wurtz-stannite AgCd$_{2}$GaS$_{4}$, -3.6% uniaxial strain along [001] by GGA-PBEsol -> atomic volume 22.6 Å³ per atom; vs expt.: unstrained AgCd2GaS4 (Pmn21): volume = 23.30 Å³/atom (293 K, diffraction)
tetragonal Zr-Au-In compound Zr$_{3}$Au$_{2}$In (P4/mmm, No. 123), +2% uniaxial strain along [001] by GGA-PBEsol -> atomic volume 19.7 Å³ per atom
CuInSi2O6 (R3) by r²SCAN -> atomic volume 9.8 Å³ per atom
Ta2MoCo9 (R3m) by EAM (force field) -> atomic volume 12.2 Å³ per atom
In5NSb4 (R3m) by AM05 -> atomic volume 30.9 Å³ per atom
Zr2FeRh (P4/mmm) by MACE-MPA-0 (machine-learned potential) -> atomic volume 16.9 Å³ per atom
triclinic iron aluminum indium silicide Fe$_{3}$AlInSi$_{3}$ (P$\bar{1}$, No. 2) by r²SCAN -> atomic volume 12.8 Å³ per atom
monoclinic Ag$_{2}$SiSe$_{3}$ (Cc, No. 9) by GGA-PBEsol -> atomic volume 23.9 Å³ per atom
cubic Mg-Zr-Pd-Cd compound MgZrPdCd (F$\bar{4}$3m, No. 216) by vdW-DF-cx -> atomic volume 18.6 Å³ per atom
orthorhombic NdGaO$_{3}$, +1% biaxial strain in the (001) plane by MACE-MPA-0 (machine-learned potential) -> atomic volume 12.1 Å³ per atom; vs expt.: unstrained NdGaO3 (Pnma): volume = 11.44 Å³/atom (diffraction)
hexagonal cadmium platinum gallium germanide Cd$_{3}$PtGa$_{3}$Ge$_{2}$ (P$\bar{6}$2m, No. 189) by SCAN+rVV10 -> atomic volume 18.6 Å³ per atom
rhombohedral iridium aluminum silicide Ir$_{3}$Al$_{3}$Si (R$\bar{3}$m, No. 166) by HISS -> atomic volume 14.4 Å³ per atom